First-principles data

crystal & symmetry & system & method & remark & result & measured \\
\hline
monoclinic HfSi$_{5}$C$_{6}$ & Pm & - & MACE-MPA-0 (machine-learned potential) & - & lowest zone-centre optic mode frequency (negative when imaginary) 67.35 cm^-1 & - \\
LiAgGa2 & P2/m & - & MACE-MPA-0 (machine-learned potential) & - & average volume per atom 16 Å³/atom & - \\
monoclinic Zn$_{2}$GaAl$_{3}$O$_{8}$ & Cm & +0.75% (001) biaxial strain & PBE & doubtful & orientationally averaged effective hole mass (harmonic average) 1.484 m₀ & - \\
orthorhombic MgPtTiO$_{4}$ & Imma & +1% [001] uniaxial strain & MACE-MPA-0 (machine-learned potential) & - & E$_{strain}$ 0.180 meV/atom; σ (uniaxial, tension positive) 0.519 GPa & - \\
SnS$_{2}$ & - & ultrathin sheet, under an in-plane biaxial strain of +0.75% & HSE06@PBE & - & valence band maximum below the vacuum level 7.4 eV & - \\
orthorhombic HfGe$_{3}$O$_{8}$ & Cmmm & -2.4% (001) biaxial strain & HSE06@PBE & - & calculated E$_{g}$ 4.0 eV & - \\
monoclinic TiPt$_{7}$Si$_{5}$Ge$_{3}$ & Pm & - & PBE & doubtful: it includes the strain energy of another functional's geometry & formation energy from the elements -0.5 eV atom⁻¹ & - \\
tetragonal Ba$_{2}$TiSnO$_{6}$ & P4/mmm & -1.5% (110) biaxial strain & PET-OMAD-S (machine-learned potential) & - & average volume per atom 13 Å³/atom & - \\
MnPSe3 & C2 & - & rev-vdW-DF2 & - & maximum site-projected spin moment 2.331 μ_B & MnPSe3 (layered rhombohedral, R-3): ordered moment = 4.666 μB (powder, for Mn, 15 K, neutron magnetic PDF) \\
TiWO5 & I4mm & - & PBEsol & doubtful & orientationally averaged effective hole mass (harmonic average) 1.422 m₀ & - \\
Ba2Zr6BCl17 & I4/m & -1.2% biaxial strain in the (110) plane & PBEsol & - & lattice parameter c 9.728 Å; density 3.761 g cm⁻³; average nearest-neighbor distance ⟨d$_{NN}$⟩ 2.521 Å; shortest Zr nearest-neighbour distance 2.280 Å; distance from zirconium to the furthest atom in its first coordination sphere 2.645 Å; strain along the (110) plane normal 0.624 % & unstrained Ba2Zr6BCl17 (I4/m): a = 11.473, c = 9.881 Å (diffraction) \\
orthorhombic TaVN$_{2}$ & Imm2 & - & PBE & - & lowest zone-centre optic mode frequency (negative when imaginary) 166.2 cm^-1 & - \\
orthorhombic Ag$_{2}$SO$_{4}$ & Fddd & -2% (100) biaxial strain & PBEsol & - & average volume per atom 13 Å³/atom & unstrained Ag2SO4 (Fddd): volume = 13.40 Å³/atom (diffraction) \\
orthorhombic Zr$_{4}$CN$_{3}$ & Cmmm & +1.5% (001) biaxial strain & LDA & - & electronic density of states near the Fermi level (within about 0.2 eV) 0.290 states/eV per atom & - \\
trigonal Pb$_{2}$GeS$_{3}$ & P$\bar{3}$m1 & -2.4% (0001) biaxial strain & PBEsol & - & cell parameter a 3.929 Å; lattice parameter c 10.20 Å; density 7.102 g cm⁻³; average nearest-neighbor distance ⟨d$_{NN}$⟩ 2.799 Å; shortest Ge nearest-neighbour distance 2.693 Å; distance from germanium to the furthest atom in its first coordination sphere 2.693 Å & - \\
hexagonal TaAl$_{2}$ & P6$_{2}$22 & pressurized to 16 GPa & AM05 & - & average volume per atom 15 Å³/atom & - \\
monoclinic ZrNb$_{5}$ & P2/m & +0.75% [010] uniaxial strain & MACE-MPA-0 (machine-learned potential) & - & E$_{strain}$ 0.150 meV/atom; σ (uniaxial, tension positive) 0.336 GPa & - \\
PdTiMoSe$_{6}$ & - & ultrathin sheet, under an in-plane biaxial strain of -1.2% & PBE & - & average nearest-neighbor distance ⟨d$_{NN}$⟩ 2.520 Å; thickness between the outermost atoms 3.937 Å; shortest Pd nearest-neighbour distance 2.459 Å; distance from palladium to the furthest atom in its first coordination sphere 2.484 Å & - \\
TaNb2VO10 & Pm & - & PBE+D3(BJ) & doubtful & electron effective mass m* 1.49 m₀ & - \\
monoclinic ordered MgS$_{0.75}$Te$_{0.25}$ & Pm & +0.75% [010] uniaxial strain & r2SCAN & - & electron effective mass m* 0.26 m₀ & - \\
tetragonal BiSbO$_{4}$ & P$\bar{4}$m2 & pressurized to 10 GPa & PBEsol & - & cell parameter a 3.604 Å; lattice parameter c 5.533 Å; density 9.118 g cm⁻³; average nearest-neighbor distance ⟨d$_{NN}$⟩ 2.176 Å; shortest Sb nearest-neighbour distance 2.082 Å; distance from antimony to the furthest atom in its first coordination sphere 2.082 Å & - \\
tetragonal LaMnFeGe$_{2}$ & I$\bar{4}$m2 & +4.5% [110] uniaxial strain & PBEsol & - & total magnetic moment per atom 0.9 μB per atom & - \\
monoclinic HfWO$_{5}$ & Pm & -1% (001) biaxial strain & PET-OMAD-S (machine-learned potential) & - & E$_{strain}$ 2.852 meV/atom; mean in-plane normal stress in the tension-positive convention -3.303 GPa & - \\
cubic ordered Si$_{0.875}$Ge$_{0.125}$ & P$\bar{4}$3m & - & HSE06@PBE & - & calculated E$_{g}$ 0.9 eV & - \\